Calculated properties

When Li$_{2}$O (Fm$\bar{3}$m, #225) is calculated with hybrid DFT (HSE06), the calculated min. direct gap is 7.058 eV.
When GeTiY (P4/nmm, #129) is calculated with DFT-LDA, the V/N is 19.7 Å^3/atom. When it is measured, the volume is 20.85 Å³/atom (diffraction).
We ran DFT (PBEsol) on CSi (P3m1, #156) (uniaxial strain ε = +1% along [1$\bar{1}$00]) and found that its lowest optical-branch frequency at the BZ center (negative for an imaginary mode) is 173.5 cm⁻¹, its orientation-averaged phonon thermal conductivity at room temperature is 283.9 W/(m K), its κ$_{L}$ (⊥ c, 300 K) is 326.0 W/(m K), its c-axis κ$_{lat}$ at room temperature is 199.6 W/(m K) and its lattice thermal conductivity (κ$_{xx}$ + κ$_{yy}$ + κ$_{zz}$)/3 at room temperature with one isotope per element is 317.3 W/(m K). Experiment gives unstrained CSi (4H, P63mc) a thermal conductivity of 345 W/(m K) (single crystal, along c, 300 K, semi-insulating). Experiment gives unstrained CSi (hexagonal (listed as wurtzite), P63mc) a thermal conductivity of 4.9 W/(cm K), or 490 W/(m K). Experiment gives unstrained CSi (α, P63mc) a thermal conductivity of 490 W/(m K) (in the basal plane).
When AlB$_{6}$Ti$_{2}$ (R$\bar{3}$m, #166) is calculated with DFT-LDA, the enthalpy of formation is -0.76 eV atom⁻¹.
When cubic BP (uniaxial strain ε = -0.5% along [111]) is calculated with DFT (PBEsol), the E$_{strain}$ is 0.466 meV/atom and the tension-positive uniaxial stress is -2.077 GPa.
When CNb (P6$_{3}$/mmc, #194) is calculated with PET-OMAD-S (machine-learned potential), the V/N is 10.9 Å^3/atom. In experiments on CNb (Fm-3m), the volume is 11.16 Å³/atom (diffraction).
When AlF$_{6}$Ga (R$\bar{3}$, #148) is calculated with DFT (PBEsol), the Θ$_{D}$ (elastic) is 533.9 K.
We ran GFN1-xTB (tight binding) on alpha-Ti (P63/mmc) (-3.6% biaxial strain in the (0001) plane) and found that its lowest optical-branch frequency at the BZ center (negative for an imaginary mode) is 145.7 cm⁻¹.